Calculated properties

## ordered K₀.₅Na₀.₅GaSi [P4mm]
DFT-LDA results
volume per atom: 21.9 Å3/atom

## Rh₃CaSiGe [P6̄m2]
GGA-PBEsol results
modulus of rigidity (Hill average): 85.36 GPa
Hill-averaged Young's modulus: 217.7 GPa
elastic stiffness constant C11: 249.4 GPa
elastic stiffness constant C12: 76.22 GPa
elastic stiffness constant C13: 128.8 GPa
elastic stiffness constant C33: 318.3 GPa

## HgCdMgTe₃ [Cm]
r2SCAN meta-GGA results
volume per atom: 34.8 Å3/atom

## AlSc2In [Pmmm]
MS-B86bl results
electronic density of states near the Fermi level (within about 0.2 eV): 0.834 states/eV per atom
⟨vF⟩: 2.906 10⁵ m/s

## CdIn2S4 [I-42m], +3% shear strain between [001] and [100]
GGA-PBEsol results
remark: doubtful
mean clamped-ion dielectric constant: 6.356
directionally averaged long-wavelength refractive index: 2.521
experiment: unstrained CdIn2S4 (Fd-3m): electronic permittivity 6.5, refractive index 2.55

## Ba2HfO4 [Pbam]
GGA-PBEsol results
conduction-band effective mass: 0.55 m_e

## BiAgSr [P6₃mc], on the lattice of CaAgBi
r2SCAN meta-GGA results
remark: without LO-TO splitting
highest phonon wavenumber at q = 0 (without LO–TO splitting): 161 cm-1

## Cu₂SiS₃ [Imm2], -2.25% biaxial strain in the (010) plane, other dimensions held
r²SCAN+rVV10 results
calculated band gap: 0.55 eV
experiment: unstrained Cu2SiS3 (Cc): band gap 2.56 eV (powder)